First-principles data

Al [Im-3m], at 5 GPa
functional: r2SCAN
V/N: 15.3 Å³ per atom
lab value: Al (Fm-3m) at ambient pressure: volume 16.60 Å³/atom (diffraction)

cubic FeHfHg4 [#216]
functional: r2SCAN
V/N: 21.0 Å³ per atom

monoclinic AgAu4Pd [#12]
functional: r2SCAN
V/N: 17.0 Å³ per atom

rhombohedral ordered In0.2Ga0.2Al0.6Sb [#160], R3m order with 29% unlike pairs
functional: PBEsol
V/N: 30.2 Å³ per atom

BaSrO2 [P-6m2]
functional: AM05
V/N: 18.5 Å³ per atom

Pb3Sn2SSe4 [R3m]
functional: PET-OMat-S (machine-learned potential)
V/N: 28.5 Å³ per atom

tetragonal Co3MoTi4 [#123]
functional: PBEsol
V/N: 13.3 Å³ per atom

In6P3AsSb2 [P3m1]
functional: PBEsol
V/N: 28.8 Å³ per atom

trigonal F6GeLiRb [#149], +1% biaxial strain in the (11-20) plane
functional: PBEsol+D3
V/N: 15.2 Å³ per atom

orthorhombic LuO3V [#62], at 15 GPa
functional: PBEsol
V/N: 10.0 Å³ per atom

orthorhombic As2Ga2InN [#44]
functional: r2SCAN
V/N: 20.0 Å³ per atom

trigonal AlS [#164]
functional: PET-OMAD-S+D3(BJ) (machine-learned potential)
V/N: 20.3 Å³ per atom

K2In2O2TeS [Pmm2]
functional: r2SCAN
V/N: 26.7 Å³ per atom

orthorhombic LaNiO3 [#74]
functional: PET-OMat-S (machine-learned potential)
V/N: 11.7 Å³ per atom
lab value: LaNiO3 (R-3c): volume 11.30 Å³/atom (diffraction)

tetragonal AuBa6In [#139]
functional: PBEsol
V/N: 45.9 Å³ per atom

orthorhombic CoGeV [#62], -1% biaxial strain in the (100) plane
functional: PBEsol
V/N: 12.3 Å³ per atom

rhombohedral Nb4Ru6Ta3 [#166]
functional: r2SCAN
V/N: 16.2 Å³ per atom

2H-BaNiO3 [P63/mmc], -2% biaxial strain in the (0001) plane
functional: MACE-MPA-0 (machine-learned potential)
V/N: 13.2 Å³ per atom
lab value: unstrained BaNiO3 (P63/mmc): volume 13.20 Å³/atom (diffraction)

orthorhombic CdOZr3 [#63]
functional: r2SCAN
V/N: 18.2 Å³ per atom

tetragonal S2Se2SnZr [#81]
functional: rSCAN
V/N: 31.4 Å³ per atom

h-N3W2, +3.6% uniaxial strain along [0001]
functional: rVV10
V/N: 11.9 Å³ per atom

cubic AgMnRhSn [#216]
functional: PBEsol
V/N: 16.0 Å³ per atom

tetragonal GeO8Zr3 [#121], at 1.5 GPa
functional: MACE-MPA-0+D3(BJ) (machine-learned potential)
V/N: 11.1 Å³ per atom
lab value: GeO8Zr3 (I-42m) at ambient pressure: volume 10.91 Å³/atom (diffraction)

Hg3HfSe2Br6 [P21/c]
functional: HSE06
V/N: 32.1 Å³ per atom

rhombohedral Bi2CaHg2Na2 [#166]
functional: HSE06
V/N: 30.3 Å³ per atom

In2Al3N3P2 [R3m]
functional: r2SCAN
V/N: 16.0 Å³ per atom

rhombohedral Bi2Na4Zn [#166]
functional: PET-MAD-S 1.6+D3(BJ) (machine-learned potential)
V/N: 32.3 Å³ per atom

hexagonal NbSi2
functional: LDA
V/N: 14.3 Å³ per atom
lab value: volume 14.60 Å³/atom (diffraction)

Ni2PtAl3 [P3m1]
functional: r2SCAN
V/N: 13.4 Å³ per atom

orthorhombic B4Co2CrMg [#47]
functional: HSE06
V/N: 8.8 Å³ per atom

monoclinic As2La4NbTe [#10]
functional: r2SCAN
V/N: 30.9 Å³ per atom

monoclinic Mg2Pd3Pt9Sc2 [#8], Cm order with 42% unlike pairs
functional: PBEsol
V/N: 15.2 Å³ per atom